crystal & symmetry & case & functional & remark & result & measured \\
\hline
ZrMn4Al8 & I4/mmm & - & DFT-PBE & - & a-axis length 8.708 Å; lattice parameter c 4.953 Å & - \\
InCuGa2O4 & P-6m2 & - & DFT-PBE & - & lowest q = 0 optical phonon frequency ν_opt (minus sign if imaginary) 47.73 cm⁻¹ & - \\
MoTe2 & - & sheet, +1.5% uniaxial strain in its plane, at right angles to a shortest lattice vector & SevenNet-l3i5 (machine-learned potential) & - & strain energy per atom 1.060 meV/atom; 2D uniaxial stress σ (positive in tension) 0.623 N/m & - \\
MoTaTiW & #35 & biaxial ε∥ = +1.6%, (010) plane & PET-OMAD-S (machine-learned potential) & - & volume 16.2 Å³/atom & - \\
SnGeTe2 & R-3m & +1% biaxial strain in the (11-20) plane & DFT-PBEsol & - & volume 28.7 Å³/atom & - \\
Ge2HfO8Si & #44 & P = 4 GPa & PET-OMat-S (machine-learned potential) & - & volume 9.9 Å³/atom & - \\
CoRu2 & #225 & - & optB88-vdW & doubtful: it includes the strain energy of another functional's geometry & enthalpy of formation 0.73 eV/atom & - \\
LiZnPS4 & I-4 & at 2 GPa & DFT-PBE & - & ΔV/V0 -5.804 % & - \\
Co2Pd & #164 & biaxial ε∥ = +1.5%, (0001) plane & DFT (LDA) & - & a-axis length 2.602 Å; lattice parameter c 6.081 Å; density 10.44 g/cc; average nearest-neighbor distance ⟨dNN⟩ 2.443 Å; shortest bond length from Pd to its first coordination sphere 2.602 Å; maximum distance from Pd to its first-shell neighbors 2.605 Å & - \\
GaAl5P6 & P3m1 & - & DFT (LDA) & - & volume 20.0 Å³/atom & - \\
HfO8SiZr2 & #115 & P = 16 GPa & DFT-PBE & - & calculated band gap Eg 1.95 eV & - \\
Ga2SeTe & #156 & - & HSE06@PBE & - & calculated band gap Eg 0.68 eV & GaTe0.5Se0.5 (alloy, monoclinic, C2/m): band gap = 1.8 eV (nanostructure, photoluminescence) \\
AlCo2Fe & #65 & Cmmm ordering, 50% unlike pairs & DFT (LDA) & - & calculated band gap Eg 0.00 eV & - \\
Hf3S8Zr & #121 & - & DFT-PBEsol & - & volume 19.9 Å³/atom & - \\
Pt3S4 & #227 & - & DFT-PBEsol & - & arithmetic mean of the Voigt and Reuss shear moduli 49.28 GPa; isotropic Young's modulus in the Voigt–Reuss–Hill (VRH) scheme 133.0 GPa; c11 221.2 GPa; c12 110.5 GPa; c44 45.61 GPa & - \\
BaCaO6Ru2 & #123 & - & DFT-PBE & - & enthalpy of formation -1.72 eV/atom & - \\
Ga3La2Mn & #194 & - & DFT-PBE & - & magnetization M 0.49 μB per atom & - \\
Al2InO6Sc & #146 & - & SevenNet-l3i5 (machine-learned potential) & - & K0 174 GPa & - \\
InMnNi2 & #225 & - & WC & - & magnetization M 1.06 μB per atom & saturation moment per atom = 1.1 μB (powder, ground-state spontaneous magnetisation) \\
ZrPt2SnS8 & P2 & - & rev-vdW-DF2 & - & density 5.618 g/cc; average nearest-neighbor distance ⟨dNN⟩ 2.427 Å; a-axis length 6.037 Å; b lattice parameter 7.116 Å; lattice parameter c 6.162 Å; ∠(a, c) of the conventional cell 107.0 ° & - \\
lithium bismuthate & #167 & - & DFT-PBE & - & calculated band gap Eg 0.68 eV & LiBiO3 (Pccn): optical gap = 1.8 eV (diffuse reflectance) \\
NbO6Pb2Zr & #123 & input space group Pmmm, No. 47 & SevenNet-0 (machine-learned potential) & - & relative energy E_rel (reference: P4/mmm structure) 0.00 meV/atom & - \\
MgCr2O4 & Cmc21 & +1% uniaxial strain along [001], other dimensions held & DFT-PBE & - & magnetization M 0.00 μB per atom & - \\
Mg4O8SiSn & #216 & - & DFT-PBE & - & electron effective mass 0.33 m₀ & - \\
willemite-II silicon nitride & #220 & - & HSE06@PBE & - & calculated band gap Eg 5.55 eV & Si3N4 (c (cubic), Fd-3m): band gap = 4.8 eV \\
Ge6PbSi & #38 & uniaxial [010] strain of -1.6% & GFN1-xTB (tight binding) & - & volume 25.9 Å³/atom & - \\
B3GaN2P2 & #8 & - & PBE+D3(BJ) & - & enthalpy of formation -0.19 eV/atom & - \\
PtNi3GeSi3 & Pm & +2% uniaxial strain along [100] & DFT-r2SCAN & - & DOS within ~0.2 eV of EF 0.285 states/eV per atom; strain energy per atom 3.041 meV/atom; tension-positive uniaxial stress 3.731 GPa & - \\
La2LuO6Y & #6 & - & DFT-PBEsol & - & enthalpy of formation -3.57 eV/atom & - \\
In2SSe & #187 & - & GW (G₀W₀@PBEsol) & - & calculated smallest direct gap 0.975 eV & - \\
Ba2O6TiZr & #123 & uniaxial strain ∥ [110]: +1.6%, transverse dimensions constant & DFT-r2SCAN & - & average nearest-neighbor distance ⟨dNN⟩ 2.192 Å; shortest bond length from O to its first coordination sphere 1.944 Å; maximum distance from O to its first-shell neighbors 2.141 Å & - \\
CuKO & #216 & - & DFT-PBE & - & lowest q = 0 optical phonon frequency ν_opt (minus sign if imaginary) -111.6 cm⁻¹ & - \\